Formula, Symmetry, System, Theory, Remark, Result, lab value
argutite (GeO2), -, shear strain of +3% between the [001] and [110] directions, SOGGA11, without LO-TO splitting, highest phonon wavenumber at q = 0 (without LO–TO splitting) 809 cm^-1, "unstrained GeO2 (rutile-type, P42/mnm): highest zone-centre phonon 873 cm⁻¹ (300 K, micro-Raman spectroscopy)"
HfZrAg2, P4mm, -, PET-OMAD-S (machine-learned potential), -, elastic constant C44 78.57 GPa; Hill-averaged Poisson ratio 0.312; longitudinal wave velocity of the polycrystalline aggregate 4.163 km s⁻¹; vt (polycrystal) 2.177 km s⁻¹; Debye temperature from elastic wave velocities 271.4 K, -
Zn2MgSSe2, "Cm, monoclinic", in the unit cell of CdZn2SSe2, HSEsol, -, calculated Eg (direct) 2.663 eV, -
C2GeSi, P3m1, -, r2SCAN meta-GGA, -, ΔHf 0.68 eV/atom, -
B2 ZnLu, "Pm-3m, cubic", -, DFT-LDA, -, calculated band-gap energy 0.00 eV, -
CsZn4P3, P4/mmm, +1.2% uniaxial strain along [001], PBEsol+D3(BJ), -, V/N 19.6 Å3/atom, "unstrained CsZn4P3 (P4/mmm): volume 21.56 Å³/atom (200 K, diffraction)"
Bi3GaIn2, "Cm, monoclinic", -, r2SCAN meta-GGA, -, bulk modulus B0 47 GPa, -
moganite (SiO2), -, (100) plane strained biaxially by +1.5%, PET-OMat-S (machine-learned potential), -, energy difference ΔE with respect to the unstrained lattice 1.100 meV/atom; avg. in-plane stress (+ = tension) 0.869 GPa, -